DFT results

| crystal | space group | functional | remark | result | expt. |
|---|---|---|---|---|---|
| Nd10 S19 | #86 | HSE06 | 4f levels left out | calculated smallest direct band-gap energy Eg,dir 1.19 eV | - |
| Ag1 I2 | #2 | HSE06 | - | calculated smallest direct band-gap energy Eg,dir 1.57 eV; calculated E_gap with SO coupling 1.41 eV; calculated min. direct gap (incl. SOC) 1.45 eV | - |
| Rb2Y2HfS6 | C2/m | HSE06 | - | calculated smallest direct band-gap energy Eg,dir 3.35 eV; calculated E_gap with SO coupling 2.95 eV; calculated min. direct gap (incl. SOC) 3.35 eV | - |
| Cd1 Cl8 Li2 U1 | #10 | HSE06 | - | calculated smallest direct band-gap energy Eg,dir 3.15 eV | - |
| NaTlRaO3 | C2/c | r2SCAN | - | calculated smallest direct band-gap energy Eg,dir 1.44 eV; calculated E_gap with SO coupling 1.42 eV | - |
| francisite-type BiCu3O2(SeO3)2I | - | HSE06 | - | calculated smallest direct band-gap energy Eg,dir 2.61 eV; calculated E_gap with SO coupling 2.35 eV | - |
| α-Zr2N2S | - | HSE06 | - | calculated smallest direct band-gap energy Eg,dir 2.61 eV; calculated E_gap with SO coupling 1.42 eV | Zr2N2S (P63/mmc): optical gap 2.9 eV (film, nanostructure, 99 nm, ellipsometry) |
| Cl4 Fr2 Ge1 | #139 | HSE06 | - | calculated smallest direct band-gap energy Eg,dir 2.20 eV; calculated E_gap with SO coupling 2.14 eV; calculated min. direct gap (incl. SOC) 2.14 eV | - |
| Br6 Ni1 Sr2 | #14 | HSE06 | - | calculated smallest direct band-gap energy Eg,dir 3.72 eV | - |
| Al1 Ba4 Nb1 O8 | #65 | HSE06 | - | calculated smallest direct band-gap energy Eg,dir 4.16 eV; calculated E_gap with SO coupling 4.13 eV | - |
| As1 Nb1 O4 | #2 | r2SCAN+rVV10 | - | calculated smallest direct band-gap energy Eg,dir 3.18 eV | - |
| RbGdBeSe3 | Cmcm | HSE06 | - | calculated smallest direct band-gap energy Eg,dir 3.04 eV | - |